Simulation summary

According to MACE-MPA-0 (machine-learned potential), rhombohedral lithium bismuthate (R-3c, rhombohedral) has a GH of 50.52 GPa, a VRH Young's modulus of 130.6 GPa, a C11 of 180.1 GPa, a C12 of 76.57 GPa, a C13 of 70.43 GPa and a C33 of 153.0 GPa.
According to PBEsol, half-Heusler ScNiSb (F-43m) has a GH of 73.41 GPa, a VRH Young's modulus of 181.7 GPa, a C11 of 218.8 GPa, a C12 of 63.69 GPa and a C44 of 70.78 GPa.
At the SevenNet-l3i5 (machine-learned potential) level, L12 Pt3Pb (Pm-3m) (on the lattice of Pt3Sn) shows a GH of 54.39 GPa, a VRH Young's modulus of 151.5 GPa, a C11 of 295.8 GPa, a C12 of 205.4 GPa, a C44 of 61.56 GPa and a ν_VRH of 0.393.
Measurements on BaTiO3 (Pm-3m) find a Young's modulus of 120 GPa (cubic, ceramic, above Tc), a C11 of 214 GPa (cubic), a C12 of 140 GPa (cubic) and a C44 of 108 GPa (cubic, single crystal, paraelectric phase). Measurements on BaTiO3 (P4mm) find a shear modulus of 38 GPa (ceramic, 298 K, about 99% dense, ultrasonic) and a Poisson's ratio of 0.34 (ceramic, 298 K, about 99% dense, ultrasonic). At the PET-OMat-S (machine-learned potential) level, cubic barium titanate shows a GH of 104.0 GPa, a VRH Young's modulus of 256.4 GPa, a C11 of 275.2 GPa, a C12 of 102.4 GPa, a C44 of 117.7 GPa and a ν_VRH of 0.233.
According to PBE, trigonal MgZn2SSe2 (P-3m1, trigonal) has a GH of 36.37 GPa, a VRH Young's modulus of 93.25 GPa, a C11 of 122.1 GPa, a C12 of 51.17 GPa, a C13 of 41.25 GPa and a C33 of 130.3 GPa.
At the MACE-MPA-0 (machine-learned potential) level, rhombohedral WSiC2 (R3m, rhombohedral) shows a GH of 87.21 GPa, a VRH Young's modulus of 224.5 GPa, a C11 of 317.1 GPa, a C12 of 85.48 GPa, a C13 of 123.4 GPa and a C33 of 282.2 GPa.
According to MACE-MPA-0+D3(BJ) (machine-learned potential), tetragonal Zn4GeSi3Sb8 (P-4, tetragonal) has a GH of 17.86 GPa, a VRH Young's modulus of 48.59 GPa, a C11 of 71.02 GPa, a C12 of 52.60 GPa, a C13 of 51.32 GPa and a C33 of 69.09 GPa.
Measurements on Si (Fd-3m) find a microindentation hardness of 1150 kgf/mm². Measurements on Si (diamond, Fd-3m) find a Poisson's ratio of 0.27 (single crystal, 300 K). Measurements on Si (phase not stated) find a shear modulus of 66.5 GPa (isotropic average) and a Young's modulus of 164 GPa (polycrystal, indentation modulus, as-grown fluidized-bed granules, nanoindentation). At the GFN1-xTB (tight binding) level, hexagonal diamond silicon (P63/mmc, hexagonal) shows a GH of 44.85 GPa, a VRH Young's modulus of 114.0 GPa, a total energy with respect to the diamond structure of 17.81 meV/atom, a ν_VRH of 0.271 and a Vickers hardness HV from an empirical formula of 6.773 GPa.
Experimentally, GaSb (F-43m) has a shear modulus of 34.2 GPa (isotropic average of measured elastic constants), a Young's modulus of 88 GPa (zincblende, isotropic polycrystal average), a C11 of 89.7 GPa (single crystal, 298 K, adiabatic), a C12 of 40.33 GPa (single crystal, 293 K, ultrasonic), a C44 of 43.2 GPa (cubic) and a Poisson's ratio of 0.31 (zincblende). According to PET-MAD-S 1.6 (machine-learned potential), zinc-blende GaSb (F-43m) has a GH of 28.52 GPa, a VRH Young's modulus of 71.58 GPa, a C11 of 74.36 GPa, a C12 of 35.78 GPa, a C44 of 37.07 GPa and a ν_VRH of 0.255.
At the MACE-MPA-0 (machine-learned potential) level, rhombohedral TiCrC2 (R-3m, rhombohedral) shows a GH of 167.7 GPa, a VRH Young's modulus of 418.4 GPa, a C11 of 464.1 GPa, a C12 of 158.2 GPa, a C13 of 182.0 GPa and a C33 of 519.6 GPa.
At the PET-OMat-S (machine-learned potential) level, orthorhombic W2CoNi (Pmmm, orthorhombic) shows a GH of 97.12 GPa, a VRH Young's modulus of 258.3 GPa, a ν_VRH of 0.330, a polycrystalline longitudinal sound velocity of 5.020 km s⁻¹, a polycrystalline transverse sound velocity of 2.529 km s⁻¹ and a θD from the mean sound velocity of 356.6 K.
According to MACE-MPA-0 (machine-learned potential), CoPdCu (P-3m1) has a GH of 66.80 GPa, a VRH Young's modulus of 176.5 GPa, a C11 of 275.9 GPa, a C12 of 123.5 GPa, a C13 of 94.96 GPa and a C33 of 302.2 GPa.
According to PBE, marcasite-type RuP2 (Pnnm) has a GH of 139.3 GPa, a VRH Young's modulus of 335.5 GPa, a ν_VRH of 0.204, a polycrystalline longitudinal sound velocity of 7.814 km s⁻¹ and a polycrystalline transverse sound velocity of 4.763 km s⁻¹.
At the PET-MAD-S 1.6 (machine-learned potential) level, Ge4SeTe3 (C2/m) shows a GH of 37.24 GPa, a VRH Young's modulus of 90.15 GPa, a ν_VRH of 0.210, a polycrystalline longitudinal sound velocity of 4.078 km s⁻¹, a polycrystalline transverse sound velocity of 2.470 km s⁻¹ and a θD from the mean sound velocity of 275.8 K.
At the EAM (force field) level, orthorhombic Fe4Co3Pt (Cmmm, orthorhombic) shows a GH of 76.69 GPa, a VRH Young's modulus of 205.4 GPa, a ν_VRH of 0.339, a polycrystalline longitudinal sound velocity of 5.399 km s⁻¹, a polycrystalline transverse sound velocity of 2.664 km s⁻¹ and a θD from the mean sound velocity of 395.3 K.
In the lab, S (Fddd) shows a Young's modulus of 19.4 GPa. In the lab, S (orthorhombic, Fddd) shows a shear modulus of 5.3 GPa (single crystal, 298 K, isotropic average). According to PET-OMat-S+D3(BJ) (machine-learned potential), trigonal sulfur (P3121, trigonal) has a GH of 11.01 GPa, a VRH Young's modulus of 26.59 GPa, a C11 of 16.80 GPa, a C12 of 4.74 GPa, a C13 of 4.38 GPa and a C33 of 117.9 GPa.
At the CHGNet 0.3.0 (machine-learned potential) level, cubic yttrium bismuthide (Fm-3m, cubic) (cell parameters taken from YSb) shows a GH of 14.03 GPa, a VRH Young's modulus of 39.68 GPa, a C11 of 117.9 GPa, a C12 of 56.57 GPa, a C44 of 7.79 GPa and a ν_VRH of 0.414.
According to MACE-MPA-0 (machine-learned potential), trigonal PbSiGe2 (P3m1, trigonal) has a GH of 19.21 GPa, a VRH Young's modulus of 51.25 GPa, a C11 of 79.32 GPa, a C12 of 37.33 GPa, a C13 of 35.56 GPa and a C33 of 88.15 GPa.
At the PET-OMat-S+D3(BJ) (machine-learned potential) level, Zr2I3Br3 (Pm) shows a GH of 9.21 GPa and a VRH Young's modulus of 22.96 GPa.
At the MACE-MPA-0 (machine-learned potential) level, rhombohedral PtRhCo2 (R-3m, rhombohedral) shows a GH of 112.2 GPa, a VRH Young's modulus of 289.0 GPa, a C11 of 416.2 GPa, a C12 of 166.5 GPa, a C13 of 127.3 GPa and a C33 of 380.6 GPa.
At the PET-OMAD-S (machine-learned potential) level, monoclinic NbSiC2 (Pm, monoclinic) shows a GH of 71.24 GPa, a VRH Young's modulus of 190.9 GPa, a ν_VRH of 0.340, a polycrystalline longitudinal sound velocity of 7.709 km s⁻¹, a polycrystalline transverse sound velocity of 3.797 km s⁻¹ and a θD from the mean sound velocity of 551.6 K.
At the PET-OMat-S (machine-learned potential) level, tetragonal TaCoAl2 (I4/mmm, tetragonal) (remark: not the ground state) shows a GH of 36.00 GPa, a VRH Young's modulus of 99.41 GPa, a C11 of 167.6 GPa, a C12 of 148.4 GPa, a C13 of 114.2 GPa and a C33 of 167.2 GPa.
According to PET-OMat-S (machine-learned potential), rhombohedral V2NP (R-3m, rhombohedral) has a GH of 70.89 GPa, a VRH Young's modulus of 191.3 GPa, a C11 of 282.3 GPa, a C12 of 146.7 GPa, a C13 of 185.6 GPa and a C33 of 320.7 GPa.
According to PET-OMat-S (machine-learned potential), rhombohedral BAl4As3Sb2 (R3m, rhombohedral) has a GH of 30.56 GPa, a VRH Young's modulus of 78.38 GPa, a C11 of 94.86 GPa, a C12 of 38.11 GPa, a C13 of 35.91 GPa and a C33 of 136.7 GPa.
According to PET-OMat-S (machine-learned potential), WMoN2 (Pmma) has a GH of 221.2 GPa and a VRH Young's modulus of 548.4 GPa.
At the PET-OMat-S (machine-learned potential) level, rhombohedral BeZn3Hg3S7 (R3m, rhombohedral) shows a GH of 23.36 GPa, a VRH Young's modulus of 61.97 GPa, a C11 of 85.46 GPa, a C12 of 40.61 GPa, a C13 of 41.50 GPa and a C33 of 125.2 GPa.
According to SevenNet-0 (machine-learned potential), KFeF3 (Pm-3m) (remark: not the ground state) has a GH of 16.83 GPa, a VRH Young's modulus of 45.87 GPa, a ν_VRH of 0.363, a polycrystalline longitudinal sound velocity of 4.747 km s⁻¹, a polycrystalline transverse sound velocity of 2.204 km s⁻¹ and a θD from the mean sound velocity of 302.6 K.
According to SevenNet-0 (machine-learned potential), trigonal ScInGa2O6 (P3m1, trigonal) has a GH of 47.89 GPa, a VRH Young's modulus of 131.0 GPa, a C11 of 236.2 GPa, a C12 of 177.5 GPa, a C13 of 100.3 GPa and a C33 of 258.6 GPa.
At the SevenNet-0 (machine-learned potential) level, hexagonal In2GaAlS6 (P-6m2, hexagonal) shows a GH of 19.60 GPa, a VRH Young's modulus of 53.88 GPa, a C11 of 92.54 GPa, a C12 of 71.66 GPa, a C13 of 52.13 GPa and a C33 of 108.1 GPa.
According to MACE-MPA-0 (machine-learned potential), monoclinic ordered GeS0.4Se0.6 (C2/m, monoclinic) has a GH of 32.35 GPa, a VRH Young's modulus of 83.02 GPa, a ν_VRH of 0.283, a polycrystalline longitudinal sound velocity of 4.590 km s⁻¹, a polycrystalline transverse sound velocity of 2.524 km s⁻¹ and a θD from the mean sound velocity of 300.2 K.
According to MACE-MPA-0+D3(BJ) (machine-learned potential), rhombohedral Al2NP (R3m, rhombohedral) has a GH of 51.19 GPa, a VRH Young's modulus of 133.7 GPa, a C11 of 172.3 GPa, a C12 of 76.47 GPa, a C13 of 71.48 GPa and a C33 of 268.8 GPa.
In the lab, Si3N4 (P63/m) shows a shear modulus of 123 GPa (β), a Young's modulus of 310 GPa (β, ceramic, isotropic polycrystal), a C11 of 438 GPa (β, ceramic, single-crystal constants from X-ray elastic constants via Kröner model, gas-pressure sintered, X-ray diffraction sin²ψ), a C12 of 195 GPa (single crystal, Brillouin scattering), a C13 of 127 GPa (β, single crystal) and a C33 of 574 GPa (single crystal, Brillouin scattering). At the non-SCC DFTB (tight binding) level, beta-silicon nitride (P63 starting geometry) shows a GH of 106.3 GPa, a VRH Young's modulus of 286.6 GPa, a C11 of 457.5 GPa, a C12 of 275.1 GPa, a C13 of 188.5 GPa and a C33 of 622.8 GPa.